Calculated properties

Task: estimate the MACE-MPA-0 (machine-learned potential) result for a neutral missing Co atom (v_Co) in CoNiSi₄ [R3̄m, No. 166] (24-atom cell, from the pure elements).
Answer: energy of formation 2.9 eV

Task: estimate the DFT (PBEsol) result for the (010) surface of ordered Cs₀.₅Rb₀.₅ [P2₁/m, No. 11] (8.4 Å film).
Answer: specific surface energy 0.1 J/m2

Q: What does DFT (PBE) give for a film, in (101̄0) orientation, of AuSn (about 12 Å thick, with Pd for the outermost Sn)?
A: The average DOS within approximately ±0.2 eV of the Fermi level is 0.442 states/eV per atom.

Q: What does DFT (PBE) give for Mg₂ZnO₃ [Immm, No. 71]?
A: The unit-cell edge length a is 3.029 Å, the lattice constant b is 4.275 Å, the unit cell dimension c is 9.073 Å, the mass density is 4.580 g/cc, the average nearest-neighbor distance ⟨dNN⟩ is 2.122 Å and the shortest interatomic contact is 2.115 Å.

Task: estimate the DFT (r2SCAN) result for the (101̄1) surface of Au₄Cu [R3̄m, No. 166] (5.0 Å film).
Answer: average DOS within approximately ±0.2 eV of the Fermi level 0.308 states/eV per atom

Q: What does PET-MAD-S 1.6 (machine-learned potential) give for HfZr₃Si₄C₈ [Cm, No. 8]?
A: The bulk modulus K is 167 GPa.

Q: What does MS2 give for Sr₆Ca₃La₅ [Pm, No. 6]?
A: The average DOS within approximately ±0.4 eV of the Fermi level is 1.532 states/eV per atom.

Task: estimate the DFT (PBEsol) result for Si substituting for Ga (Si_Ga) (site 2 of 2) in InGa₂AlO₆ [R3, No. 146] (1 in 8).
Answer: unit-cell edge length a 5.062 Å, unit cell dimension c 13.75 Å, average distance from the impurity site to the 6 nearest atoms 1.826 Å and atomic volume change ΔΩ/Ω0 0.158 %

Q: What does DFT (r2SCAN) give for a neutral O vacancy (6-fold site) in SrTiO3 [P63/mmc] (30-atom cell) (remark: doubtful: the moment doesn't fit the electron count, so bands are partly filled on this k-mesh)?
A: The total spin magnetic moment of the cell is 1.107 Bohr magnetons and the max. atomic spin moment ms is 0.111 Bohr magnetons.

Q: What does TPSS give for GaAlO₃ [R3m, No. 160]?
A: The calculated Eg (direct) is 3.110 eV.
As measured, GaAlO3 (alloy, R-3c) has a band gap of 6.45 eV (film, XPS energy-loss onset).

Q: What does PBE+D3(BJ) give for a sheet of HfVSe4 [P2/m] (1 layer)?
A: The average DOS within approximately ±0.2 eV of the Fermi level is 0.427 states/eV per atom, the degree of spin polarisation around EF is 76.65 % and the max. atomic spin moment ms is 1.240 Bohr magnetons.

Task: estimate the DFT (PBE) result for Sr₂Co₂O₅ [P4/mmm, No. 123].
Answer: max. atomic spin moment ms 2.106 Bohr magnetons
Experimentally, SrCoO2.5 (Ima2) has an ordered moment of 3.12 μB (for Co, give or take 0.13, the larger of two, on the octahedral site, at 10 K, by neutron diffraction, on a powder).

Q: What does HSEsol give for the (11-20) surface of KO3Br [R3m] (14.8 Å film)?
A: The calculated Eg (direct) is 5.331 eV.

Q: What does DFT (r2SCAN) give for a sheet of SnGeSb4Se8?
A: The CBM depth below vacuum is 4.7 eV.

Task: estimate the DFT (PBEsol) result for SnSi₂O₆ [C2, No. 5].
Answer: mixing energy relative to SiO₂ and SnO₂ in the P3221 structure 10.98 meV atom⁻¹

Q: What does HSE06@PBE give for the (112̄0) surface of Ga₂S₃ [R3̄c, No. 167] (6.2 Å film)?
A: The calculated bandgap energy is 2.1 eV.
Measurements on bulk Ga2S3 (Cc) find a band gap of 3.2 eV.

Task: estimate the HSE03 result for a freestanding sheet of Hf₂TiSnS₈ [Pm, No. 6] (2 layers).
Answer: calculated Eg (direct) 1.476 eV

Q: What does DFT (PBEsol) give for SiAsPO₇ [P2₁, No. 4]?
A: The E_form is -2.0 eV/atom.

Task: estimate the HSE06@PBE result for the (001) surface of scheelite-type AgReO₄ (5.7 Å film).
Answer: VBM depth below vacuum 8.4 eV

Task: estimate the r²SCAN+rVV10 result for a freestanding sheet of Pt₃SeS₅ [R3, No. 146] (1 layer).
Answer: calculated Eg (direct) 2.027 eV

Q: What does PBE+D3(BJ) give for a sheet of SnSSe [C2/m] (1 layer)?
A: The cleavage energy is 0.3 J/m2.

Q: What does HSE06@PBE give for the (112̄0) surface of MgCdZnO₃ [P3m1, No. 156] (6.7 Å film)?
A: The CBM depth below vacuum is 4.1 eV.

Q: What does DFT (PBE) give for the (101̄0) surface of ZrN [P6₃/mmc, No. 194] (5.5 Å film)?
A: The specific surface energy is 1.9 J/m2.

Task: estimate the DFT (PBEsol) result for a film, in (110) orientation, of Mn₂PdNi (about 8 Å thick (on the ordered crystal's own axes)).
Answer: magnetic moment per atom 2.2 Bohr magnetons per atom

Q: What does DFT (PBEsol) give for Cl substituting for S (Cl_S) in Pt₂SSe₂Te [Cm, No. 8] (1 in 6)?
A: The unit-cell edge length a is 11.92 Å, the lattice constant b is 3.790 Å, the unit cell dimension c is 6.538 Å, the average distance from the impurity site to the 3 nearest atoms is 2.610 Å and the atomic volume change ΔΩ/Ω0 is 0.756 %.

Task: estimate the r²SCAN+rVV10 result for K2ZrWO6 [P4/mmm] (remark: doubtful).
Answer: average DOS within approximately ±0.4 eV of the Fermi level 0.074 states/eV per atom

Task: estimate the DFT (PBE) result for the (110) surface of L10 PtZn (12.2 Å film).
Answer: average nearest-neighbor distance ⟨dNN⟩ 2.669 Å, geometric slab thickness excluding atomic radii 10.36 Å and shortest interatomic contact 2.621 Å

Q: What does DFT (PBEsol) give for a film, in (001) orientation, of TiC (about 13 Å thick)?
A: The average DOS within approximately ±0.2 eV of the Fermi level is 0.143 states/eV per atom.

Q: What does DFT (PBE) give for the (11-20) surface of PbFCl [P63/mmc] (8.5 Å film)?
A: The CBM depth below vacuum is 3.0 eV.

Task: estimate the PET-OMat-S (machine-learned potential) result for the (010) surface of Al₃AsSb₂ [Imm2, No. 44] (12.7 Å film).
Answer: specific surface energy 0.5 J/m2

Q: What does DFT (PBEsol) give for S substituting for N in AlN [F-43m] (1 in 27)?
A: The unit-cell edge length a is 4.410 Å, the average distance from the impurity site to the 4 nearest atoms is 2.206 Å and the atomic volume change ΔΩ/Ω0 is 2.223 %.

Q: What does DFT (PBE) give for Si₂GeC [P6₃mc, No. 186]?
A: The unit-cell edge length a is 3.471 Å and the unit cell dimension c is 11.87 Å.